Calculated properties

Formula, Symmetry, Case, expt., Functional, Remark, Result
SrGe2I6, C2/m, -2% biaxial strain in the (001) plane, -, r2SCAN+rVV10, -, longest distance from I to its first shell of neighbours 3.266 Å; strain normal to the (001) plane 2.559 %
rock-salt PbSe, Fm-3m, at 2 GPa, "PbSe (Fm-3m) at ambient pressure: band gap 0.27 eV (powder, diffuse reflectance)", r²SCAN, -, calculated band gap 0.55 eV
Ge2ZrSnO6, Pm, -, -, SevenNet-l3i5 (machine-learned potential), -, formation energy -1.76 eV per atom
TiSe2, P63/mmc, -, -, PET-OMAD-S (machine-learned potential), doubtful: it includes the strain energy of another functional's geometry, formation energy -1.01 eV per atom
V2Co4PtGeSi4, I4mm, at 7.5 GPa, -, PBEsol, -, net magnetic moment 0.00 μB per atom
Heusler NbCo2Al, Fm-3m, at 8 GPa, -, r²SCAN, -, volume 12.6 Å³ per atom
Cs4AsI, P4/mmm, P2/m order with 67% unlike pairs, -, PET-MAD-S 1.6 (machine-learned potential), -, energy relative to the R-3m order -10.27 meV/atom
C20H12As4S4, C2/c, -, -, r2SCAN+D3(BJ), doubtful, mean electron effective mass 2.11 electron masses